rhombohedral ordered MgGe0.5Si0.5O3 in R3, rhombohedral by r²SCAN -> ρ 4.42 g/cc, decomposition energy ΔEd (compound minus competing phases) 65 meV per atom, cohesive energy per atom 5.55 eV atom⁻¹
orthorhombic KFeGe2O6 in Fdd2, orthorhombic by r²SCAN+U -> calculated band gap 3.68 eV
orthorhombic Cr3Sb2AsO12 in Cmmm, orthorhombic by HSE -> decrease in HSE06 Eg on switching to the FM configuration 0.98 eV, FM-state bandgap (HSE06) 1.56 eV
WMoF6 in P2/c by r²SCAN+U -> E_f -2.65 eV atom⁻¹
K2ZrS3 in P21/m by rev-vdW-DF2 -> magnetic moment per atom 0.00 μB/atom
orthorhombic MnFe5Zr2F25 in Pmm2, orthorhombic by r²SCAN -> calculated band gap 0.00 eV
monoclinic Sr2TiSnO6 in P21/c, monoclinic by r²SCAN -> ρ 5.78 g/cc, decomposition energy ΔEd (compound minus competing phases) 7 meV per atom, cohesive energy per atom 5.82 eV atom⁻¹
orthorhombic V3PtB4 in Pmmm, orthorhombic by GGA-PBE -> E_f -0.70 eV atom⁻¹
rhombohedral Pd2O3 in R-3c, rhombohedral by r²SCAN (remark: the magnetic order is undecided) -> magnetic moment per atom 0.07 μB/atom
monoclinic Pb2ZnWO6 in Cm, monoclinic by an optimally tuned hybrid with spin-orbit coupling -> calculated band gap 3.64 eV
rhombohedral Fe3CrO6 in R32, rhombohedral by r²SCAN+U -> maximum atomic magnetic moment μ_max 3.92 μB, spontaneous magnetization 0.00 T, energy gain of the FM state over the most stable alternative spin configuration -172 meV per magnetic atom
orthorhombic BaYMn2O6 in Pmma, orthorhombic by GGA-PBE -> maximum atomic magnetic moment μ_max 2.78 μB, spontaneous magnetization 0.00 T, absolute value of the spin polarization at EF 0.0 %, energy gain of the FM state over the most stable alternative spin configuration -8 meV per magnetic atom
tetragonal Na2Ti2Sb2O in I4/mmm, tetragonal by r²SCAN -> average volume per atom 20.5 Å^3/atom [measured: volume = 20.40 Å³/atom (diffraction)]
triclinic MnO(OH)2 in P1, triclinic by r²SCAN+rVV10 -> magnetic moment per atom 0.00 μB/atom
monoclinic Cs2PdIrO4 in C2/m, monoclinic by r²SCAN -> E_f -1.10 eV atom⁻¹
orthorhombic NaScSe2 in Cmmm, orthorhombic by r²SCAN -> ε_elec from r2SCAN 6.53